First-principles data

Crystal, Symmetry, Case, Method, Atomic volume [Å³ per atom], experiment
Co, Fm-3m, no spin, PW91, 10.3, "Co (Fm-3m): volume = 11.13 Å³/atom (291 K, diffraction)"